Crystal & Space group & Method & Remark & Formation energy per atom [eV atom⁻¹] & experiment \\
\hline
LiClO$_{4}$ & Pnma & PBE & - & -0.56 & formation enthalpy -381 kJ/mol (298.15 K) \\
KSbSe$_{2}$ & P$\bar{1}$ & HSE06 & it relaxed far from the starting structure & -0.77 & - \\
rutile MgF$_{2}$ & - & HSE06 & - & -3.69 & formation enthalpy -1124.2 kJ/mol (298 K) \\
beta-AgI & - & PBE & - & -0.27 & formation enthalpy -62 kJ/mol (hexagonal, 298 K) \\
half-Heusler ErPdBi & - & MS2 & - & -0.97 & - \\
TaMn$_{2}$ & P6$_{3}$/mmc & HSEsol & - & 0.13 & formation enthalpy -43 kJ/mol (give or take 0.026, by direct synthesis calorimetry) \\
delta-CsPbI3 & Pnma & LDA & - & -1.02 & formation enthalpy -538.9 kJ/mol (solution calorimetry in DMSO) \\
chalcopyrite AgInTe$_{2}$ & - & HSE06 & - & -0.42 & formation enthalpy -123 kJ/mol, or -0.3187 eV/atom \\